Computed values

Crystal  Symmetry  Case  Functional  min. E_g^dir (G0W0, r2SCAN start) [eV]  Difference between the direct and fundamental band gaps (G0W0 from r2SCAN) [eV]  expt.
Ba2HfS4  I4/mmm  start: r²SCAN  G0W0@r2SCAN  2.33  0.22  -
germanium(IV) selenide (GeSe2)  I-42d  start: r²SCAN  G0W0@r2SCAN  3.07  0.11  GeSe2 (P21/c): band gap = 2.5 eV (crystalline)
CaMg2N2  P-3m1  start: r²SCAN  G0W0@r2SCAN  3.77  0.00  band gap = 3.25 eV (powder, optical reflectance)
ZnAlSbTe  R3m  start: r²SCAN  G0W0@r2SCAN  2.29  0.00  -
Ca3Ga2P4  C2/c  start: r²SCAN  G0W0@r2SCAN  2.11  0.10  -
Zn3SeS2  Cc  start: r²SCAN  G0W0@r2SCAN  3.31  0.00  -
LiTaTeO6  R3  start: r²SCAN  G0W0@r2SCAN  5.18  0.31  -
chalcopyrite zinc silicon diarsenide  -  start: r²SCAN  G0W0@r2SCAN  1.91  0.00  smallest direct gap = 2.12 eV (300 K, reflectance spectra)
ordered Ba0.5Sr0.5ZrO3  P4/mmm  start: r²SCAN  G0W0@r2SCAN  5.71  0.36  -
lanthanum tantalum oxynitride (LaTaON2)  Fmmm  start: r²SCAN  G0W0@r2SCAN  1.63  0.05  LaTaON2 (alloy, Imma): band gap = 2.0 eV (optical measurement)
niningerite (magnesium monosulfide)  -  start: r²SCAN  G0W0@r2SCAN  5.69  0.92  -
Ca2AlTaO6  P21/c  start: r²SCAN  G0W0@r2SCAN  6.75  0.08  -